Calculated properties

[GGA-PBEsol] CuAu-ordered Ga0.5Al0.5N, neutral Ga monovacancy (VGa), supercell size: 32 atoms: total magnetization of the cell = 3 μB, max. atomic spin moment m_s = 0.444 μB
[MACE-MPA-0 (machine-learned potential)] K2Ag8Te3Se3 (space group Pmm2): volume per atom = 26.7 Å3/atom
[PBEsol+D3(BJ)] monoclinic Cd6SSe5 (space group Cm), neutral Se monovacancy (VSe) (site 2 of 5), 24-atom supercell, referenced to the pure elements (remark: doubtful: it includes the strain energy of another functional's geometry): formation energy = 3.60 eV
[GGA-PBE] scheelite-type ZrSiO4, Ta on the Zr site (TaZr), 1/4 substitution: calculated largest eigenvalue gap in the neighborhood of the Fermi level = 3.400 eV, calculated gap between the highest occupied and lowest unoccupied levels = 0.651 eV [measured: undoped ZrSiO4 (body-centred tetragonal, I41/amd): band gap = 6.5 eV (approximate)]
[PET-MAD-S 1.6 (machine-learned potential)] PdAu3 (space group C2/m), (100) surface, 4.7 Å film: surface energy σ = 1.08 J m⁻²
[r²SCAN] ordered Ta0.25Nb0.75S2, ultrathin sheet: electronic density of states near the Fermi level (within about 0.4 eV) = 0.586 states/eV per atom, maximum phonon frequency at Γ (simulation cell) = 393.9 cm-1
[PBE+D3(BJ)] α-V2O5 (space group Pmmn), N on the O site (N_O) (1-fold site), 10% N doping (remark: doubtful): max. atomic spin moment m_s = 0.520 μB
[GGA-PBE] monoclinic ordered Hf0.5Zr0.5O2 (space group P21/m), (010) surface plane, 7.2 Å thick layer: electron affinity (EA) = 2.20 eV
[r²SCAN] tetragonal ordered Ba0.5Ca0.5Mo0.5W0.5O4 (space group I-4) (remark: doubtful: it includes the strain energy of another functional's geometry): energy of mixing ΔE_mix (reference states: BaCaW2O8 and BaCaMo2O8, both in space group I-4) = -1.207 meV atom⁻¹
[HSE06@PBE] hexagonal GaSe (space group P-6m2), ultrathin sheet, 2 ML: calculated bandgap energy = 2.22 eV [measured: GaSe (monolayer, P-6m2): band gap = 3.5 eV (monolayer, film, scanning tunnelling spectroscopy)]
[LDA (VWN)] hexagonal BAs (space group P63/mmc), ultrathin sheet, 4 ML: calculated bandgap energy = 0.00 eV [measured: bulk BAs (zincblende, F-43m): band gap = 1.82 eV]
[PBE+D3(BJ)] rock-salt RbCl, (001) surface plane, 6.5 Å thick layer: valence band maximum below the vacuum level = 6.02 eV
[r2SCAN+rVV10] orthorhombic YNiO3 perovskite (remark: doubtful: it includes the strain energy of another functional's geometry): formation energy = -2.59 eV per atom
[GGA-PBEsol] monoclinic Ti2V2CN (space group C2/m), (100) surface plane, 10.2 Å thick layer: electronic density of states near the Fermi level (within about 0.2 eV) = 0.738 states/eV per atom, electron spin polarization in an energy window around E_F = 5.98 %, max. atomic spin moment m_s = 0.860 μB
[r²SCAN] orthorhombic TiSiO4 (space group Cmmm), (010) surface plane, 12.6 Å thick layer: valence band maximum below the vacuum level = 7.96 eV
[GGA-PBEsol] tetragonal ordered In0.8Al0.2P0.8Sb0.2 (space group I-4), (100) surface plane, 9.3 Å thick layer: valence band maximum below the vacuum level = 4.57 eV